First-principles data

When tetragonal TiIrO4 (No. 109) is calculated with r²SCAN, the density of states N(E) averaged over approximately EF ± 0.4 eV is 0.411 states/eV per atom.

When monoclinic C10H2I2O2S2 (No. 14) (under 6 GPa) is calculated with rVV10, the calculated VBM–CBM gap is 0.36 eV.

When Fr3KBrCl3 (Amm2) is calculated with r²SCAN, the calculated lowest direct band-gap energy E_dir is 4.665 eV.

When trigonal Pb3Au2Hg2Sb4 (No. 164) is calculated with TPSS (remark: doubtful: the average over energy may be far from the value at the Fermi level itself, and can even change the other way), the density of states N(E) averaged over approximately EF ± 0.4 eV is 0.367 states/eV per atom.

When hexagonal CaBi2HfO6 (No. 187) is calculated with SevenNet-l3i5 (machine-learned potential), the formation enthalpy is -2.05 eV per atom.

We ran DFT-LDA on monoclinic Si5GeP8 (No. 9) and found that its directionally averaged hole effective mass (harmonic mean) is 1.351 mₑ.

When orthorhombic TaNb2MoS8 (No. 25) (under 1.5 GPa) is calculated with MS1, the density of states N(E) averaged over approximately EF ± 0.4 eV is 0.537 states/eV per atom.

We ran HSE on trigonal Cd3ZnS3Te (No. 156) (under 1 GPa) and found that its volume per atom is 25.8 Å³ per atom.

We ran r2SCAN+D3(BJ) on monoclinic Hf2TaSe4Te2 (No. 12) and found that its volume per atom is 26.2 Å³ per atom.

When monoclinic BaTiS4 (No. 15) is calculated with GGA-PBEsol, the volume per atom is 26.9 Å³ per atom.

When trigonal BaBiPO6 (No. 149) is calculated with DFT-LDA, the incompressibility is 107 GPa.

We ran GGA-PBEsol on tetragonal Mn3Ni2 (No. 123) (remark: doubtful) and found that its incompressibility is 172 GPa.

When cubic GaGe (No. 216) (at the lattice parameters of SnGe) is calculated with GGA-PBEsol, the calculated VBM–CBM gap is 0.00 eV.

We ran PBEsol0 on monoclinic Pb3Sn2ZnS6 (No. 12) and found that its calculated lowest direct band-gap energy E_dir is 1.152 eV.

We ran HSE on ilmenite-type MgGeO3 (R-3) (+1% uniaxial strain along [0001], other dimensions held) and found that its calculated VBM–CBM gap is 5.93 eV. In experiments on unstrained MgGeO3 (Pbca), the optical gap is 5.68 eV (polycrystal, 295 K, diffuse reflectance).

We ran HSE06+D3 on rhombohedral In2S2Se (No. 166) and found that its volume per atom is 23.6 Å³ per atom.